Calculated properties

## B1 sodium bromide, lattice parameters and atomic positions from r2SCAN+rVV10
G₀W₀@r2SCAN results
calculated Eg^dir: 7.35 eV
experiment: band gap = 7.1 eV

## CsTmCdTe₃ (#63)
PBE0 results
remark: 4f levels left out
calculated Eg^dir: 2.95 eV
experiment: band gap = 2.01 eV (orthorhombic)

## thallium(III) oxide (Tl₂O₃) (#206), using the HSE06-relaxed structure
G₀W₀@HSE06 results
calculated Eg^dir: 0.50 eV
experiment: band gap = 1.4 eV

## Hg3AsS4Cl (P63mc), on the r2SCAN structure
PBE0 results
calculated Eg^dir: 3.41 eV

## spinel mercury chromium sulfide
HSEsol results
calculated Eg^dir: 0.98 eV
experiment: optical gap = 1.4 eV (spinel, 298 K)

## cubic perovskite cesium tin chloride
HSE06+D3 results
calculated Eg^dir: 1.14 eV
experiment: band gap = 2.83 eV (cubic perovskite, powder, 300 K, UV-visible diffuse reflectance)

## SnP2S6 (R3), on the r2SCAN+rVV10 structure
LC-ωPBE results
calculated Eg^dir: 7.24 eV

## γ-copper(I) bromide (#216), with r2SCAN cell and atomic positions
DD-RSH-CAM with spin-orbit coupling results
calculated Eg^dir: 3.70 eV
experiment: band gap = 3.0 eV (approximate)

## NaCl-type silver fluoride
r2SCANh results
calculated Eg^dir: 2.50 eV
experiment: smallest direct gap = 4.63 eV (single crystal, direct transition at zone centre)

## CaC2-type potassium superoxide
HSE06 results
calculated Eg^dir: 2.04 eV

## monazite-type strontium selenate, with r2SCAN cell and atomic positions
an optimally tuned hybrid with spin-orbit coupling results
calculated Eg^dir: 7.64 eV

## sodium lutetium sulfide (NaLuS₂) (#166)
HSE06 results
calculated Eg^dir: 4.38 eV

## xenotime yttrium phosphate, with r2SCAN cell and atomic positions
evGW0 results
calculated Eg^dir: 9.64 eV
experiment: optical gap = 8.55 eV (powder, 7 K, exciton peak in VUV luminescence excitation spectrum)

## KInSe2 (C2/c)
PBE+D3 results
remark: it relaxed far from the starting structure
calculated Eg^dir: 1.52 eV
experiment: KInSe2 (C2/c): optical gap = 2.71 eV (at an unstated temperature, from a Tauc plot of absorption, on a film)

## Ru2Ge3 (P-4c2), on the r2SCAN structure
HISS results
calculated Eg^dir: 0.92 eV
experiment: band gap = 0.34 eV (tetragonal (high-temperature), high-temperature phase, from resistivity, resistivity vs temperature)

## 1T-platinum disulfide, lattice parameters and atomic positions from r2SCAN+rVV10
r2SCANh results
calculated Eg^dir: 1.56 eV